Computed values

ZnSiO3 (Cm), -1% uniaxial strain along [001] by DFT-PBEsol → distance from Si to its farthest first-shell neighbor 1.862 Å, mean transverse strain ε_trans 0.548 %
HfZrO4 (Cmmm), uniaxial [100] strain of +3% by PET-MAD-S 1.6 (machine-learned potential) → volume per atom 13.0 Å3/atom
Ga5As4Sb (Imm2), (010)-plane biaxial strain: +1% by DFT-PBEsol (remark: doubtful: the gap is so narrow that the bands may be crossed or inverted) → calculated E_g^dir 0.046 eV
ZrPdGe2Si2 (C2), using the ZrNiGe2Si2 cell parameters by r2SCAN+rVV10 → N(E) within ~0.2 eV of E_F 0.450 states/eV per atom
SnTe2, atomically thin sheet by DFT-r2SCAN → work function Φ 5.37 eV
SnGe3Br8 (P-6m2), (0001)-plane biaxial strain: -4.5% by HSE06@PBE → calculated E_g^dir 2.547 eV
cubic RbCdCl3 (Pm-3m), on the lattice of CsCdCl3 by PET-OMAD-S (machine-learned potential) (remark: without LO-TO splitting) → maximum zone-center phonon frequency (no LO-TO splitting) 235 1/cm
TaVO5 (Pm) by HSE06+D3(BJ) → calculated E_g 1.99 eV
Cs4BiTaCl12 (R-3m), (0001)-plane biaxial strain: +0.5% by PW91 → calculated E_g 1.14 eV
W3MoS8 (P-6m2), using the W3MoSe8 cell parameters by DFT-PBE → calculated E_g 0.26 eV; vs measured: Mo0.25W0.75S2 (alloy, P63/mmc): band gap = 2.27 eV (1 layer, 300 K, scanning tunnelling spectroscopy)
t-HfO2 by PET-OMAD-S (machine-learned potential) (remark: without LO-TO splitting) → maximum zone-center phonon frequency (no LO-TO splitting) 654 1/cm; vs measured: HfO2 (P21/c): highest zone-centre phonon = 773 cm⁻¹ (Raman scattering)
AlIn3P4 (P-43m), uniaxial [110] strain of +1% by GW (G0W0@PBEsol) → calculated E_g^dir 1.744 eV; vs measured: AlIn3P4 (alloy, P63mc): band gap = 2.05 eV (nanostructure, 300 K, cathodoluminescence)
WSeTe, atomically thin sheet, -1% in-plane uniaxial strain perpendicular to the shortest lattice vector by DFT-PBEsol → directionally averaged hole effective mass (harmonic mean) 0.454 m0, strain energy 1.248 meV/atom, uniaxial stress (tension positive) -1.133 N/m
BaEu4Cl10 (I4/mmm) by PBE+U → maximum spin magnetic moment on a single atom 6.740 μ_B
WZ InAs by DFT-PBEsol → lowest zone-center optical phonon frequency (negative if imaginary) 38.20 1/cm
HfWTi2O8 (Cmmm) by DFT-r2SCAN → volume per atom 11.2 Å3/atom